Calculated properties

| Formula | Space group | Case | Functional | Remark | Result | lab value |
|---|---|---|---|---|---|---|
| trigonal Si3Ge2Sn | P3m1 | -2% [1-100] uniaxial strain | DFT-PBE | - | V/N 23.6 Å^3/atom | - |
| orthorhombic ordered Hf0.5Ti0.5O2 | Pmn21 | applied [001]–[010] shear of +3.38% | WC | - | calculated min. direct gap 3.494 eV | - |
| tetragonal Co2B (dicobalt boride) | I4/mcm | +3% equibiaxial strain in (001) | SevenNet-0 (machine-learned potential) | - | V/N 8.9 Å^3/atom | unstrained Co2B (I4/mcm): volume 8.85 Å³/atom (diffraction) |
| tetragonal Ba2FeNbO6 (BFN) | P4/mmm | - | DFT (r2SCAN) | - | total magnetic moment per atom 0.47 Bohr magnetons per atom | - |
| hexagonal RbPb2PBr2 | P-6m2 | +1% equibiaxial strain in (0001) | DFT (r2SCAN) | without LO-TO splitting | highest optical phonon frequency at Γ 213 cm^-1 | - |
| cubic Ce3Ga | Pm-3m | at 2 gigapascals | DFT (LDA) | - | DOS near EF (about ±0.2 eV) 2.896 states/eV per atom; mean magnitude of the group velocity on the Fermi surface 1.562 10⁵ m/s | - |
| tetragonal SiGe2C | P-4m2 | - | optB88-vdW | - | DOS near EF (about ±0.2 eV) 0.061 states/eV per atom | - |
| SrLaGaO4 | I4mm | - | PET-OMat-S+D3(BJ) (machine-learned potential) | - | V/N 13.4 Å^3/atom | - |
| hexagonal TlScS2 | P63/mmc | +1% equibiaxial strain in (0001) | hybrid DFT (HSE06) | - | calculated energy gap 1.38 eV | unstrained TlScS2 (P63/mmc): band gap 1.51 eV (optical) |
| rhombohedral YPt3B | R-3m | - | DFT-PBEsol | - | mass density 14.45 g/cm^3; mean distance to the closest neighbouring atom 2.302 Å; length of lattice vector a 6.413 Å; c-axis lattice parameter 6.633 Å; mean bond length between the Pt site and its 2 nearest neighbours 2.156 Å | - |
| tetragonal KIn2CAs | P4mm | - | PET-OMat-S (machine-learned potential) | - | B0 28 GPa | - |
| cubic LaS (lanthanum monosulphide) | Fm-3m | lattice fixed to that of LuS | DFT-PBE | - | c44 4.30 GPa; Hill-averaged Poisson ratio 0.390 | - |
| MnSe | R-3m | - | vdW-DF | - | calculated energy gap 0.75 eV | MnSe (NaCl type, Fm-3m): band gap 2.5 eV |
| rhombohedral Sc (scandium) | R-3m | -1% equibiaxial strain in (0001) | DFT-PBEsol | - | V/N 23.2 Å^3/atom | unstrained Sc (P63/mmc): volume 25.00 Å³/atom (diffraction) |
| monoclinic LiAg2CrF6 | P21/c | - | DFT (r2SCAN) | - | total magnetic moment per atom 0.30 Bohr magnetons per atom | - |
| tetragonal Zn4SnSiO8 | I-4 | - | DFT-PBE | doubtful: it includes the strain energy of another functional's geometry | E_form -1.68 eV atom⁻¹ | - |
| monoclinic Al2Ga2P2AsSb | Cm | - | DFT-PBEsol | - | shortest As nearest-neighbour distance 2.415 Å; first-shell As bond distance (max.) 2.476 Å | - |
| B2 YAu | Pm-3m | - | DFT-PBE | - | c44 34.73 GPa; Hill-averaged Poisson ratio 0.328; longitudinal sound velocity vl (polycrystalline) 3.603 km/s; transverse sound velocity vt of the polycrystalline aggregate 1.825 km/s; Debye temperature from elastic constants 212.9 K | - |
| trigonal CaMn2Sb2 | P-3m1 | - | DFT-PBE | - | maximum site-projected spin moment 3.832 μ_B | ordered moment 2.8 μB (trigonal CaAl2Si2-type, for Mn, neutron diffraction) |
| BiTaP2Cl2 | P-6m2 | - | DFT (LDA) | - | V/N 19.6 Å^3/atom | - |
| SiPN3 | Amm2 | - | DFT-PBE | - | V/N 11.1 Å^3/atom | - |
| antiperovskite MgCCo3 | Pm-3m | - | DFT-PBE | - | total magnetic moment per atom 0.19 Bohr magnetons per atom | - |
| tetragonal LaNbO4 (lanthanum orthoniobate) | P-4m2 | - | DFT-PBEsol | doubtful | electron effective mass m* 0.65 m_e | - |
| MgSnO2 | P21/m | - | vdW-DF-cx | - | V/N 16.3 Å^3/atom | - |
| tetragonal Li2PbTiO4 | I-4m2 | at 4 gigapascals | LDA+U | - | V/N 11.9 Å^3/atom | - |
| trigonal GeBi2Sb2Te7 | P3m1 | -2.4% equibiaxial strain in (0001) | rev-vdW-DF2 | - | energy relative to the unstrained structure 8.171 meV atom⁻¹; average in-plane stress (tensile positive) -1.720 GPa | - |
| monoclinic SnSiS2Se2 | C2 | +3% equibiaxial strain in (001) | optB88-vdW | - | calculated min. direct gap 1.679 eV | - |
| Cs2PbGeBr6 | Fm-3m | - | DFT (r2SCAN) | - | V/N 37.7 Å^3/atom | - |
| cubic strontium titanium oxide | - | at 7.5 gigapascals | DFT-PBE | - | calculated min. direct gap 2.228 eV | SrTiO3 (cubic perovskite, Pm-3m) at ambient pressure: smallest direct gap 3.75 eV (Γ-Γ) |
| antiperovskite La3AlC | - | -1.5% equibiaxial strain in (001) | PET-MAD-S 1.6 (machine-learned potential) | - | V/N 27.1 Å^3/atom | - |
| monoclinic ordered Si0.5Ge0.5 | C2/c | - | DFT-PBEsol | - | mass density 3.927 g/cm^3; mean distance to the closest neighbouring atom 2.376 Å; length of lattice vector a 7.840 Å; cell parameter along the b axis 7.840 Å; c-axis lattice parameter 6.786 Å; conventional unit cell angle β 125.2 degrees | - |
| NbS2 (niobium disulphide) | - | nanosheet, uniaxial ΔL/L0 = -1.5% along the in-plane direction orthogonal to a shortest lattice vector | DFT (LDA) | - | electron work function 6.37 eV | - |